DFT results

[r2SCAN+SOC] TaFeSr2O6 in P4/mmm, #123, +3% equibiaxial strain in (001): net magnetization = 0.5 Bohr magnetons per atom
[LDA+SOC] GaCe in Cmcm, #63, -2% equibiaxial strain in (001): density of states N(E) averaged over approximately EF ± 0.2 eV = 4.046 states/eV per atom, maximum atom-resolved spin moment = 0.525 μB, largest magnitude of the atomic orbital moment μL = 0.340 μB
[rev-vdW-DF2] Zr2HfSe6 in P-31m, #162, P-31m-ordered, unlike-pair fraction 67%: volume = 25 Å^3/atom
[TM] WTa3Se6 in R3, #146 (remark: doubtful: the average over energy may be far from the value at the Fermi level itself, and can even change the other way): density of states N(E) averaged over approximately EF ± 0.2 eV = 0.604 states/eV per atom
[GW (G0W0@r2SCAN)] PtTi4S10 in C2/m, #12: calculated band gap = 0.9 eV
[BEEF-vdW] GaPd9Sc2 in P4/mmm, #123: heat of formation = -0.7 eV/atom
[r2SCAN+rVV10] ReMo2WS8, isolated sheet, -1% uniaxial strain along the shortest lattice vector: work function = 4.2 eV
[SCAN+rVV10] MgMnGe in I4mm, #107: density of states N(E) averaged over approximately EF ± 0.2 eV = 0.608 states/eV per atom, average vF = 4.742 10⁵ m/s, spin polarization P close to the Fermi level = -56.11 %, maximum atom-resolved spin moment = 3.182 μB [expt.: MgMnGe (P4/nmm): ordered moment = 2.9 μB (powder, for Mn, 2 K, neutron diffraction)]
[PBEsol] Ni6Co2FeMn3 in Pmm2, #25, -2% equibiaxial strain in (001): longest Co–neighbour distance in the first coordination sphere = 2.501 Å, out-of-plane strain normal to (001) = 1.182 %
[MACE-MPA-0 (machine-learned potential)] Mo5NbTi in Fmm2, #42, under uniaxial strain of +0.5% in the [010] direction: volume = 16 Å^3/atom
[MACE-MPA-0 (machine-learned potential)] CoMoAs2 in P63/mmc: heat of formation = -0.3 eV/atom
[PBEsol] Ni2FeB in Pnma, #62, +1% equibiaxial strain in (001): density of states N(E) averaged over approximately EF ± 0.4 eV = 0.792 states/eV per atom, spin polarization P close to the Fermi level = -48.76 %, maximum atom-resolved spin moment = 2.302 μB, strain energy = 2.043 meV atom⁻¹, half-trace of the in-plane stress tensor (compression negative) = 3.596 GPa
[PET-MAD-S 1.6 (machine-learned potential)] TiRh6Au2 in Immm: volume = 15 Å^3/atom
[r2SCAN] PbInSb in P63mc, #186: density of states N(E) averaged over approximately EF ± 0.2 eV = 0.353 states/eV per atom
[PBEsol+DMFT] Cu4Fe3 in R3, #146, +3% equibiaxial strain in (10-10): long-time d-shell moment in the paramagnet (maximum over sites) = 2.106 μB, maximum equal-time d-shell moment = 2.503 μB
[HSE06] Sn3GeSi10 in R3m, #160: calculated minimum direct band gap = 0.701 eV